DFT results

formula, space group, case, functional, remark, calculated smallest direct gap [eV], measured
orthorhombic K₅PS₄Cl₂, Amm2, lattice fixed to that of Ag₅PS₄Cl₂, PBEsol, -, 2.206, -
Cd3ZnSeTe3, R3m, at 0.5 GPa, r2SCAN, -, 0.871, -
monoclinic GeSi₇, Cm, -, PBEsol, -, 0.571, -
rock salt rubidium fluoride, Fm-3m, -, GW (G0W0@LDA), -, 9.167, band gap = 10.4 eV
cinnabar-type mercuric telluride, -, -, LDA, -, 0.599, HgTe (F-43m): band gap = 0.0 eV (300 K)
MnPSe3, R-3, -, rSCAN, -, 1.408, "band gap = 2.29 eV (295 K, optical transmission)"
t-zirconium oxide, -, under 1.5 GPa, GW (G0W0@PBE), -, 5.688, "ZrO2 (tetragonal, P42/nmc): smallest direct gap = 5.87 eV (film, nanostructure, 5 nm layers in Al2O3 nanolaminate, Al2O3 absorption subtracted, optical transmission and reflection)"
MgY2Te4, P-6m2, -, GW (G0W0@PBEsol), -, 2.065, -
Ba2PbSn3O9, P4/mmm, -, HSE06@PBE, -, 2.872, -
hexagonal cadmium(II) sulfide, P6₃mc, lattice fixed to that of CdSe, HSE06, -, 1.497, "unstrained CdS (greenockite, P63mc): band gap = 2.4 eV"
Al2PAs, Cm, on the lattice of Ga2PAs, PBE, -, 1.695, -
ScAlN2, P3m1, -, HSE06+D3(BJ), -, 4.421, -
trigonal scandium aluminum nitride Sc₃AlN₄, P3m1, lattice fixed to that of In₃AlN₄, HSE06, -, 4.243, -
orthorhombic potassium niobium oxide, -, +1% strain applied along the [100] axis, HSE06@PBE, -, 4.789, -
KYTi2O6, P4/mmm, on the lattice of KYSn2O6, r2SCAN, -, 2.312, -
rhombohedral In₂TeSe, R3m, -, HSE06@PBE, doubtful: the gap is so narrow that the bands may be crossed or inverted, 0.168, -
cubic barium calcium hafnium oxide BaCaHf₂O₆, Fm-3m, -, PBE, -, 3.666, -
CuPt-ordered Ga2PAs, R3m, -1.5% uniaxial strain along [0001], HSE06@PBE, -, 1.520, "GaP0.5As0.5 (alloy, F-43m): smallest direct gap = 2.04 eV (polycrystal, 1e+17 carriers per cm³, 300 K, electroreflectance)"
orthorhombic strontium zinc oxide, Pnma, -, PBE0@PBE, -, 4.643, "SrZnO2 (Pnma): band gap = 3.95 eV (nanostructure, optical absorption edge)"
monoclinic indium aluminum nitride In₃AlN₄, Pm, +1% strain applied along the [100] axis, PBE0@PBE, -, 1.918, -
trigonal mercury zinc sulfide Hg₃Zn₅S₈, P3m1, "(0001) biaxial strain, ε = +1%", GLLB-SC, -, 1.366, -
trigonal Cd₂SSe, P3m1, -, PBE0, -, 2.298, -
tetragonal Zn₂SSe, P-4m2, "(110) biaxial strain, ε = +1.6%", revPBE+D3, -, 1.875, -
orthorhombic hafnium zirconium oxide Hf₃ZrO₈, Amm2, "(010) biaxial strain, ε = +1.5%", HSE06@PBE, -, 6.451, -
LaLuY2O6, Pm, -2% uniaxial strain along [010], HSE06, -, 5.388, -
trigonal Ga₄TeSeS₂, P3m1, "(0001) biaxial strain, ε = -3%", PBE0, -, 1.704, -
LN-type zinc metastannate, -, +2% axial strain along [11-20] at fixed cross-section, PBE0@PBE, -, 3.615, unstrained ZnSnO3 (R3c): band gap = 3.4 eV
rhombohedral cadmium metastannate, -, +2.4% strain applied along the [0001] axis, GLLB-SC, -, 2.951, "unstrained CdSnO3 (ilmenite, R-3): band gap = 3.07 eV"
orthorhombic zirconium germanate, Cmmm, +3% axial strain along [100] at fixed cross-section, mBJ, -, 2.730, -
cubic zinc(II) oxide, F-43m, "[001], [110] shear strain component = +5.4%", r²SCANh, -, 1.968, "unstrained ZnO (zinc blende, F-43m): band gap = 3.27 eV"
trigonal indium gallium aluminum nitride InGaAlN₃, P3m1, +2.4% strain applied along the [0001] axis, HSE06@PBE, -, 1.728, -
W₃MoS₂Se₆, -, "two-dimensional crystal, biaxial in-plane strain ε = +3%", PBE, -, 1.264, -